compound & symmetry & case & method & V/N [Å³/atom] & observed \\
\hline
HfN₆Nb₂V₃ & P3m1, trigonal & +1% [11-20] uniaxial strain & SevenNet-0 (machine-learned potential) & 10.1 & - \\
AlGaNP & P3m1, trigonal & -1.2% [11-20] uniaxial strain & DFT (LDA) & 15.0 & - \\
pyrite-type O₂Ti & Pa-3, cubic & - & vdW-DF-C09 & 9.5 & O2Ti (P42/mnm): volume = 10.41 Å³/atom (diffraction) \\
rhombohedral B₁₃N₂ & - & at a pressure of 8 GPa & DFT-PBEsol & 6.9 & B13N2 (R-3m) at ambient pressure: volume = 7.00 Å³/atom (297 K, diffraction) \\
Ag₂Al₃Ni & P4/mmm, tetragonal & +1.5% (001) biaxial strain & DFT-PBE & 15.1 & - \\
ordered Hf₀.₇₅Zr₀.₂₅O₂ & P-4m2, tetragonal & -2% (100) biaxial strain & DFT-PBE & 11.0 & - \\
Cd2AsCl & P3m1 & - & PET-OMat-S (machine-learned potential) & 31.2 & - \\
As₃Ga₂In₂Sb & Cm, monoclinic & -4.5% (001) biaxial strain & DFT-PBEsol & 25.5 & - \\